Computed values

Crystal & Symmetry & Theory & Remark & Formation energy from the elements [eV per atom] & experiment \\
\hline
HfTiIr2Cu2Ga2 & P-4m2 & GGA-PBEsol & - & -0.51 & - \\
Fr$_{6}$Te$_{2}$SeS & P3, no. 143 & PET-MAD-S 1.6 (machine-learned potential) & - & -1.07 & - \\
CaZnTe2 & P-31m & r²SCAN & - & -0.96 & - \\
galena (lead sulfide) & - & rev-vdW-DF2 & - & -0.72 & formation enthalpy -100.4 kJ/mol, or -0.5203 eV/atom (298 K) \\
dititanium nitride (Ti$_{2}$N) & Pmmn, no. 59 & PET-OMat-S (machine-learned potential) & - & -1.28 & Ti2N (P42/mnm): formation enthalpy -397.4 kJ/mol (handbook value quoted as experimental) \\
CGe$_{2}$Si$_{5}$ & Pmm2, no. 25 & r²SCAN & - & 0.22 & - \\
BaLaPd$_{2}$Sb$_{2}$ & P$\bar{3}$m1, no. 164 & rSCAN & doubtful: it includes the strain energy of another functional's geometry & -1.15 & - \\
Pb3Si2 & R-3m & PET-OMat-S (machine-learned potential) & - & 0.40 & - \\
VWNbC$_{3}$ & Imm2, no. 44 & PET-OMat-S (machine-learned potential) & - & -0.25 & - \\
LaIrPt & Imma, no. 74 & HSE & - & -0.98 & - \\
InGaSb$_{2}$ & Pmc2$_{1}$, no. 26 & PET-MAD-S 1.6 (machine-learned potential) & - & -0.21 & - \\
MnNi$_{3}$S$_{4}$ & P$\bar{4}$3m, no. 215 & HSE & - & -0.25 & - \\
FrKF$_{2}$ & R$\bar{3}$m, no. 166 & GGA-PBEsol & - & -2.60 & - \\
Os2B3 & P63/mmc & r²SCAN & - & -0.27 & - \\
chalcopyrite magnesium silicon arsenide & - & DFT-LDA & - & -0.30 & - \\
Pb$_{2}$CGe & R3m, no. 160 & PET-OMAD-S (machine-learned potential) & - & 1.02 & - \\
Mg$_{2}$AuInSe$_{4}$ & Cm, no. 8 & HSE & - & -0.89 & - \\
Ca$_{3}$Sr$_{3}$As$_{4}$P$_{2}$ & P$\bar{6}$2m, no. 189 & DFT-LDA & doubtful: it includes the strain energy of another functional's geometry & -1.18 & - \\
LuInP$_{2}$O$_{8}$ & I$\bar{4}$m2, no. 119 & DFT-LDA & - & -2.80 & - \\
Pb$_{2}$Sn$_{3}$HgS$_{6}$ & Cm, no. 8 & r²SCAN & - & -0.46 & - \\
NiRhAl$_{2}$ & Fm$\bar{3}$m, no. 225 & r²SCAN & - & -0.86 & - \\
Cs$_{4}$Cd$_{2}$Se$_{3}$S & Cm, no. 8 & HSE & - & -1.13 & - \\
Ca$_{3}$ZnO$_{4}$ & Pm, no. 6 & r²SCAN & - & -2.70 & - \\
BeZnB & F-43m & vdW-DF2 & - & 0.37 & - \\